Calculated properties

## Sn2Ag(110) surface (I4/mmm), 6.8 Å film
PBEsol results
nearest-neighbor distance averaged over all atoms: 2.894 Å
geometric slab thickness excluding atomic radii: 4.821 Å
minimum atomic pair distance r_min: 2.889 Å

## Pt6STe5(010) surface (Cm), 5.8 Å film
PBE results
N(E) within ~0.2 eV of E_F: 0.482 states/eV per atom

## VNb2TaO8 (C222)
LAK results
N(E) within ~0.4 eV of E_F: 0.275 states/eV per atom
spin polarisation near the Fermi level: -39.63 %
maximum atom-resolved spin moment: 2.261 μB

## Pd2ScNa(110) surface (P4/mmm), 4.6 Å film
PBE results
remark: doubtful
N(E) within ~0.2 eV of E_F: 0.647 states/eV per atom

## beta-NaFeO2-type magnesium silicon nitride(010) surface, 9.7 Å film
LDA results
remark: doubtful: it includes the strain energy of another functional's geometry
E_surf: 2.34 J m-2

## SnAg2BaSe4(001) surface (I222), 12.9 Å film
PBE results
E_surf: 0.20 J m-2

## InScO3 (R32)
LDA results
average volume per atom: 11.9 Å^3/atom

## diamond-cubic Ge (Fd-3m)
r2SCAN results
average volume per atom: 22.8 Å^3/atom
measured: volume 22.64 Å³/atom (298 K, diffraction)

## Ga2InSb3(11-20) surface (P3m1), 4.4 Å film
PBEsol results
ionization energy: 4.84 eV

## Ga2SbAs (P3m1), neutral As vacancy (site 1 of 3), 36-atom cell, from the pure elements
PBE results
remark: doubtful
formation energy E_f: 2.79 eV

## half-Heusler magnesium silver antimonide(110) surface, 6.9 Å film
PBEsol results
N(E) within ~0.2 eV of E_F: 0.232 states/eV per atom

## ZnCaF4(010) surface (Cmmm), 7.1 Å film
vdW-DF-cx results
ionization energy: 8.20 eV

## HfZrSe4 (I-4m2)
PBEsol results
cell length a: 5.271 Å
c-axis length: 10.92 Å

## Sc2Ge2S5 (P-3m1)
r2SCAN+rVV10 results
calculated minimum direct band gap: 1.078 eV

## NiPtGe2(010) surface (P21/m), 5.4 Å film
PBEsol results
N(E) within ~0.2 eV of E_F: 0.520 states/eV per atom

## L10 GaMn(110) surface (P4/mmm), 11.5 Å film
PBE results
electron work function: 4.55 eV